First-principles data

Within MACE-MPA-0+D3(BJ) (machine-learned potential), K2MnS2 [Ibam] (-1.5% uniaxial strain along [100]) is found to have an energy relative to the unstrained cell of 0.393 meV/atom and a uniaxial stress, positive in tension of -0.324 GPa.

Ti3NbZn8 [P3m1] was studied in PET-OMat-S (machine-learned potential), where its bulk modulus equals 106 GPa.

Within GGA-PBEsol, ScMn6Al2Ge4 [P-6m2] (opposite spins on successive (0001) layers) is found to have a lattice constant a of 4.974 Å, a lattice constant c of 8.133 Å, a density of 6.853 g/cm³ and a mean distance to the nearest neighbour of 2.520 Å.

Within r2SCAN meta-GGA, Sc3Sn3Si2 [P-62m] is found to have a calculated band gap of 0.00 eV.

Sc3RuIr2Pb3 [P-62m] was studied in GGA-PBEsol, where its energy of formation equals -0.47 eV/atom.

FePd4Ni4 [C2/m] (+2% biaxial strain in (100), no Poisson relaxation) was studied in GGA-PBEsol, where its net moment equals 0.79 μB/atom.

Within HISS, Fe7Ir3PdNi3 [P4mm] (remark: doubtful: the run may have ended in a false, metastable or unconverged electronic or spin state) is found to have a largest spin moment on one atom of 3.478 μB.

Within r2SCAN meta-GGA, Sr2PdH4 [I4/mmm] (on the lattice of Ca2PdH4) is found to have an elastic constant C33 of 121.7 GPa, an elastic constant C44 of 30.42 GPa, a Poisson's ratio (Hill average) of 0.315, a longitudinal speed of sound in a polycrystal of 4.873 km/s, a transverse speed of sound in a polycrystal of 2.533 km/s and an elastic Debye temperature of 364.4 K.

Within r2SCAN meta-GGA, BaFeGeO6 [P312] is found to have a spin polarisation near the Fermi level of 76.29 % and a largest spin moment on one atom of 2.396 μB.

Sr3HfFeRuO9 [P3m1] was studied in mBEEF, where its net moment equals 0.27 μB/atom.

Within GGA-PBEsol, Pt2Ni [Cmcm] is found to have an energy of formation of -0.06 eV/atom.

Fe3Pt2Ni5 [P4/mmm] was studied in WC, where its net moment equals 1.17 μB/atom.

Within HSE06 hybrid DFT, Zr3TiSb2As2 [P-3m1] (P3m1 ordering, 5% unlike pairs) (remark: doubtful: it includes the strain energy of another functional's geometry) is found to have an energy relative to the P3m1 order with 20% unlike pairs of 2.885 meV/atom.

Within SCAN+rVV10, Rh4NiCu [P3m1] is found to have a net moment of 0.39 μB/atom.

4H-carborundum (relaxed from P63mc) was studied in PBEsol+D3(BJ), where its calculated band gap equals 2.11 eV. Measurements on SiC (P63mc) find a band gap of 3.3 eV (4H, indirect).

Within PET-OMat-S (machine-learned potential), Co4CN [Fdd2] is found to have a volume of 9.1 Å³/atom.

Within r2SCAN meta-GGA, Ag4Cl2IBr [Ama2] is found to have an energy of formation of -0.51 eV/atom.

MgCdZn2O4 [Pmm2] was studied in r2SCAN meta-GGA, where its mean electron mass equals 0.22 m_e.

Within TM, LaIrSbO6 [P312] (in the unit cell of LaTaSbO6) is found to have a calculated band gap of 0.00 eV.

Sc2GeS [P3m1] was studied in MACE-MPA-0 (machine-learned potential), where its shear modulus (Hill average) equals 35.97 GPa, its Young's modulus (Hill average) equals 93.69 GPa, its elastic constant C11 equals 97.96 GPa, its elastic constant C12 equals 55.82 GPa, its elastic constant C13 equals 69.05 GPa and its elastic constant C33 equals 151.2 GPa.

Within r2SCAN meta-GGA, MgCd3Hf4Bi4 [Amm2] is found to have a lattice constant a of 6.320 Å, a lattice constant b of 6.321 Å, a lattice constant c of 14.82 Å, a density of 10.72 g/cm³ and a mean distance to the nearest neighbour of 3.061 Å.

Within PBEsol+DMFT, Au2CoSn [P4/mmm] is found to have a largest lasting moment of a d shell in the paramagnet of 1.572 μB and a largest instantaneous moment of a d shell of 1.805 μB.

Heusler FeCo2Ga was studied in GGA-PBEsol, where its lattice constant a equals 5.660 Å, its density equals 8.918 g/cm³, its mean distance to the nearest neighbour equals 2.451 Å, its shortest distance from Fe to its first shell of neighbours equals 2.451 Å and its longest distance from Fe to its first shell of neighbours equals 2.451 Å. In experiments on it, a = 5.741 Å (polycrystal, 295 K, powder X-ray diffraction).

Co5In2Ni [R3m] was studied in GGA-PBEsol, where its net moment equals 1.04 μB/atom.

Ca5Se2I6 [C2/m] was studied in r²SCAN+rVV10, where its volume equals 37.2 Å³/atom.

CrCo8 [I4/mmm] was studied in r2SCAN meta-GGA, where its energy of formation equals 0.10 eV/atom.

Within SCAN, YAuO2 [P63/mmc] (uniaxial [11-20] strain of +3%, laterally clamped) is found to have a hole mass (harmonic mean over directions) of 0.745 m_e, an energy relative to the unstrained cell of 7.755 meV/atom and a uniaxial stress, positive in tension of 5.085 GPa.

TaPt2Se3Te3 [Cm] was studied in HSE06+D3(BJ), where its density of states within about 0.2 eV of the Fermi level equals 0.389 states/eV per atom.

Within GW (G₀W₀@r²SCAN), GeSi5 [Fmm2] is found to have a calculated smallest direct gap of 0.812 eV.

Rb2SnH5F [I4mm] (uniaxial [100] strain of +2.25%, laterally clamped) was studied in DD-r²SCANH, where its calculated band gap equals 4.51 eV.

Pb3CdS4 [Imma] was studied in MS0 (remark: doubtful: it includes the strain energy of another functional's geometry), where its energy relative to the P4/mmm order equals -12.53 meV/atom.

Within HSE06+D3, neon [Im-3m] (+2% equibiaxial strain in (001)) is found to have a calculated smallest direct gap of 14.69 eV, an energy relative to the unstrained cell of 0.115 meV/atom and a mean in-plane stress, positive in tension of -0.036 GPa. When unstrained Ne (solid, Fm-3m) is measured, the band gap is 21.4 eV (between occupied and unoccupied single-particle bands).